Task: estimate the MACE-MPA-0 (machine-learned potential) result for CaYTeSe in Cm.
Answer: volume 28 Å³/atom

Task: estimate the BEEF-vdW result for alpha′-Ag3In (uniaxially strained by -0.5% along [111]) (remark: doubtful: the k-mesh, or the interpolation on it, may be too coarse).
Answer: volume 20 Å³/atom
Experiment gives unstrained Ag3In (Pm-3m) a volume of 17.79 Å³/atom (diffraction).

Q: What does SG4 give for Pb3Sn3S2Se4 in P-3m1?
A: The volume is 26 Å³/atom.

Task: estimate the hybrid DFT (HSE06) result for ZrNiSi2 in P4/nmm.
Answer: volume 15 Å³/atom

Q: What does DFT-PBEsol give for Y6Zn2Al3In in I4mm?
A: The volume is 23 Å³/atom.

Q: What does DFT-PBEsol give for Zn2SiO4 in Cmmm?
A: The volume is 10 Å³/atom.
Experiment gives Zn2SiO4 (R-3) a volume of 12.42 Å³/atom (diffraction).

Q: What does DFT (r2SCAN) give for Pb2ZnSnSe4 in P2/m?
A: The volume is 26 Å³/atom.

Task: estimate the PET-OMat-S (machine-learned potential) result for β1-Cu3Al.
Answer: volume 12 Å³/atom

Task: estimate the DFT (r2SCAN) result for In5N4P in R3m (uniaxially strained by -2.25% along [0001]).
Answer: volume 17 Å³/atom

Q: What does hybrid DFT (HSE06) give for CoIrSi4 in R-3m?
A: The volume is 14 Å³/atom.

Task: estimate the hybrid DFT (HSE06) result for YIn2Ga2 in I4/mmm.
Answer: volume 24 Å³/atom

Task: estimate the DFT-PBEsol result for Nb2Si3C5 in R3m.
Answer: volume 12 Å³/atom

Task: estimate the DFT (r2SCAN) result for GaB3Sb3As in Pmm2.
Answer: volume 19 Å³/atom

Task: estimate the DFT (r2SCAN) result for Zn3CdS4 in Pm-3m.
Answer: volume 17 Å³/atom

Task: estimate the r²SCAN+SOC result for Au2In3Ag in P-4m2.
Answer: volume 23 Å³/atom

Q: What does DFT (r2SCAN) give for Al3NPAs in Cm?
A: The volume is 17 Å³/atom.

Q: What does DFT-PBEsol give for Sc6Sb2PS3 in C2/m?
A: The volume is 20 Å³/atom.

Task: estimate the r²SCAN+D3(BJ)-ATM result for ZrNbSn in I4/mmm (+1% biaxial strain parallel to (110)).
Answer: volume 21 Å³/atom

Task: estimate the vdW-DF result for Mg2Sb2Se3SI2 in Cm.
Answer: volume 30 Å³/atom

Task: estimate the DFT-PBEsol result for Y2InCu3O6 in C2/m (at p = 12 GPa).
Answer: volume 13 Å³/atom

Task: estimate the OFR2 result for In4AsBi3 in P-43m.
Answer: volume 35 Å³/atom

Q: What does BKS (force field) give for beta-cristobalite silica in I-42d?
A: The volume is 17 Å³/atom.
In the lab, SiO2 (P3121) shows a volume of 12.56 Å³/atom (diffraction).

Q: What does DFT (r2SCAN) give for Zr6Ag3Al2In in Cmmm?
A: The volume is 20 Å³/atom.

Q: What does PET-MAD-S 1.6 (machine-learned potential) give for HfTiSi in I4/mmm?
A: The volume is 17 Å³/atom.